DFT results

With MACE-MPA-0 (machine-learned potential), we obtain for CaSrZr2O6 (Amm2) (remark: without LO-TO splitting) a highest zone-center phonon of 776 cm-1.
With MACE-MPA-0+D3(BJ) (machine-learned potential), we obtain for Y4As2O3 (P-6m2) (remark: without LO-TO splitting) a highest zone-center phonon of 495 cm-1.
With GFN1-xTB (tight binding), we obtain for InGaP2 (P3m1) (+1.6% biaxial (0001) strain at constant perpendicular cell length) (remark: without LO-TO splitting) a highest zone-center phonon of 326 cm-1. Experimentally, unstrained InGaP2 (alloy, F-43m) has a highest zone-centre phonon of 372 cm⁻¹ (infrared transmission).
With vdW-DF-C09, we obtain for AlBNSb (P-6m2) (remark: without LO-TO splitting) a highest zone-center phonon of 916 cm-1.
With PET-OMAD-S (machine-learned potential), we obtain for Ta3Zr2C3Si2 (R3m) (remark: without LO-TO splitting) a highest zone-center phonon of 640 cm-1.
With PET-OMAD-S+D3(BJ) (machine-learned potential), we obtain for Cd2SeTe (R3m) (remark: without LO-TO splitting) a highest zone-center phonon of 185 cm-1.
With r²SCAN, we obtain for Au2Pb (Fd-3m) (remark: without LO-TO splitting) a highest zone-center phonon of 174 cm-1.
With SevenNet-0 (machine-learned potential), we obtain for Zn2SSe (P3m1) (+1% biaxial strain in the (0001) plane) (remark: without LO-TO splitting) a highest zone-center phonon of 258 cm-1.
Calculations on MgCdSe2 (R3m) (+1% biaxial (10-10) strain at constant perpendicular cell length) with GGA-PBE (remark: without LO-TO splitting) yield a highest zone-center phonon of 260 cm-1.
With SevenNet-l3i5 (machine-learned potential), we obtain for FeNi2O3 (P-3m1) (remark: not the ground state; without LO-TO splitting) a highest zone-center phonon of 538 cm-1.
Calculations on SnHgS2 (P4/mmm) with MACE-MPA-0 (machine-learned potential) (remark: without LO-TO splitting) yield a highest zone-center phonon of 158 cm-1.
Calculations on CaSrSn2O6 (P4/mmm) with MACE-MPA-0 (machine-learned potential) (remark: without LO-TO splitting) yield a highest zone-center phonon of 752 cm-1.
Calculations on Hg4SSe2Te (P3m1) with r²SCAN (remark: without LO-TO splitting) yield a highest zone-center phonon of 247 cm-1.
With PET-OMat-S (machine-learned potential), we obtain for Ru2Ni2SiGe (P3m1) (remark: without LO-TO splitting) a highest zone-center phonon of 276 cm-1.
Calculations on Pt2Mo-type VNi2 (Immm) (+1% uniaxial strain along [100]) with GGA-PBEsol (remark: without LO-TO splitting) yield a highest zone-center phonon of 275 cm-1.
With PBEsol+U, we obtain for CsCl-type LiAg (Pm-3m) (remark: without LO-TO splitting) a highest zone-center phonon of 344 cm-1.